Simulation summary

According to r2SCAN meta-GGA, cadmium palladium chloride (CdPdCl$_{6}$) (R3, rhombohedral) has a theoretical density of 3.44 g/cm^3, an energy above the convex hull of competing phases of -36 meV atom⁻¹ and a cohesive energy (E$_{coh}$) of 2.48 eV per atom.
According to r²SCAN+rVV10, CsBr$_{2}$F (Amm2, orthorhombic) has a ΔE$_{f}$ of -1.48 eV per atom.
According to DFT (PBE), the Sr-Pd-Tl compound SrPdTl$_{2}$ (Cmcm, orthorhombic) has a theoretical density of 9.34 g/cm^3, an energy above the convex hull of competing phases of -24 meV atom⁻¹, a cohesive energy (E$_{coh}$) of 2.76 eV per atom and a N(E$_{F}$) of 0.54 per eV per atom.
At the DFT (PBE) level, titanium chromium iron silicide (TiCrFe$_{4}$Si$_{2}$) (I4$_{1}$/amd, tetragonal) shows a ΔE$_{f}$ of -0.48 eV per atom.
In experiments on PdCl2 (phase not stated), the formation enthalpy is -198.7 kJ/mol (298 K). According to r²SCAN+rVV10, β-palladium chloride (R$\bar{3}$, rhombohedral) has a ΔE$_{f}$ of -0.71 eV per atom.
According to r²SCAN+U fit to orders, Monte Carlo, Rb2HgNiF6 (Fm-3m) (transition: Néel) has a Néel point from a spin-model fit to magnetic orders of 11 K.
According to DFT (PBE), V3O5F (Pmn21) has a G-modulus of 91 GPa and an E-modulus of 236 GPa.
At the DFT (PBE) level, KLi2BP2 (I4/mmm) shows a magnetization M of 0.00 μB per atom.
According to r²SCAN+rVV10, copper palladium titanium selenide (CuPdTi$_{2}$Se$_{4}$) (C2/m, monoclinic) has a theoretical density of 6.77 g/cm^3, an energy above the convex hull of competing phases of 139 meV atom⁻¹, a cohesive energy (E$_{coh}$) of 4.52 eV per atom and a N(E$_{F}$) of 0.44 per eV per atom.
According to r²SCANh, LiZnP (lithium zinc phosphide) (F$\bar{4}$3m, cubic) has a computed direct band gap of 2.71 eV and a theoretical density of 3.69 g/cm^3.
According to r²SCAN+rVV10, the Ni-Rh-Hg-Pb compound Ni$_{2}$Rh$_{4}$Hg$_{7}$Pb$_{5}$ (Cm, monoclinic) has an average volume per atom of 20.5 Å³/atom.
According to r2SCAN meta-GGA, vanadium molybdenum oxide (V$_{3}$Mo$_{2}$O$_{12}$) (P$\bar{1}$, triclinic) has a ΔE$_{f}$ of -2.31 eV per atom.
According to DFT (PBE), Sr2LaBi2F13 (Cm) (no spin) has a theoretical density of 5.82 g/cm^3 and a cohesive energy (E$_{coh}$) of 4.79 eV per atom.
According to HSE06 hybrid DFT, thallium yttrium fluoride (Tl$_{3}$YF$_{6}$) (P2$_{1}$/c, monoclinic) has a computed bandgap of 5.06 eV.
At the r2SCAN meta-GGA level, Y2Fe3Ga3Se12 (P63) (remark: the magnetic order is undecided) shows a maximum local magnetic moment of 3.54 Bohr magnetons, a spontaneous magnetization of 0.11 T and a FM stabilisation energy against the most favourable competing order of -282 meV per magnetic atom.
At the r2SCAN meta-GGA level, hafnium zirconium oxide (Hf$_{4}$ZrO$_{10}$) (R$\bar{3}$m, rhombohedral) shows an average volume per atom of 10.8 Å³/atom.
At the HSE06 hybrid DFT level, BaAuBr (Pnma) shows a computed direct band gap of 1.05 eV.
In the lab, CaTiO3 (Pnma) shows a volume of 11.18 Å³/atom (298 K, diffraction). According to r2SCAN meta-GGA, CaTiO$_{3}$ (calcium titanate) (P6$_{3}$/mmc, hexagonal) has an average volume per atom of 12.0 Å³/atom.
At the r²SCAN+rVV10 level, PtSi2As2 (P21) shows a ΔE$_{f}$ of -0.41 eV per atom.
According to r²SCAN+D4, NH$_{4}$SbCl$_{6}$ (C2/c, monoclinic) has a ΔE$_{f}$ of -0.84 eV per atom.
At the DFT (PBE) level, K$_{2}$PtH$_{6}$ (potassium hexahydridoplatinate) (Fm$\bar{3}$m, cubic) shows a computed direct band gap of 4.14 eV.
At the r²SCAN linear response level, the Y-Fe-Co compound YFe$_{3}$Co$_{2}$ (Cmmm, orthorhombic) (transition: Curie) shows a Curie-Weiss temperature from linear response of 2259 K, a linear-response magnon bandwidth W of 943 meV and a spin-wave stiffness D from linear response of 681 meV Å².
According to r²SCAN+U, titanium oxide (Ti$_{8}$O$_{11}$) (Cm, monoclinic) has a theoretical density of 4.45 g/cm^3, an energy above the convex hull of competing phases of 59 meV atom⁻¹ and a N(E$_{F}$) of 0.12 per eV per atom.
According to r2SCAN meta-GGA, strontium platinum indium hydride (Sr$_{2}$Pt$_{2}$InH) (Cc, monoclinic) (nonmagnetic calculation) has an average volume per atom of 22.2 Å³/atom.
According to optB86b-vdW, Cs$_{3}$TlTeS (P2$_{1}$/m, monoclinic) has a computed bandgap of 1.77 eV.
At the r2SCAN meta-GGA level, lanthanum technetium oxide (La$_{2}$TcO$_{5}$) (C2/c, monoclinic) shows an average volume per atom of 14.6 Å³/atom.
At the r2SCAN meta-GGA level, titanium tin silicide (Ti$_{5}$Sn$_{2}$Si) (I4/mcm, tetragonal) shows a ΔE$_{f}$ of -0.56 eV per atom.
At the HSE06 hybrid DFT level, thallium vanadium chloride (TlVCl$_{3}$) (Pm$\bar{3}$m, cubic) shows a computed direct band gap of 3.62 eV and a theoretical density of 4.83 g/cm^3.
According to r2SCAN meta-GGA, vanadium tungsten boride (VWB) (Pnma, orthorhombic) has an average volume per atom of 11.2 Å³/atom.
At the r2SCAN meta-GGA level, ZnMn2PN4 (I-42m) shows a ΔE$_{f}$ of -0.54 eV per atom.
According to r²SCAN+rVV10, hafnium germanide (HfGe) (Fm$\bar{3}$m, cubic) has a theoretical density of 10.60 g/cm^3, a cohesive energy (E$_{coh}$) of 6.08 eV per atom and a N(E$_{F}$) of 0.21 per eV per atom.
According to r2SCAN meta-GGA, lanthanum scandium germanide (LaScGe$_{3}$) (P6$_{3}$/mmc, hexagonal) has a magnetization M of 0.07 μB per atom.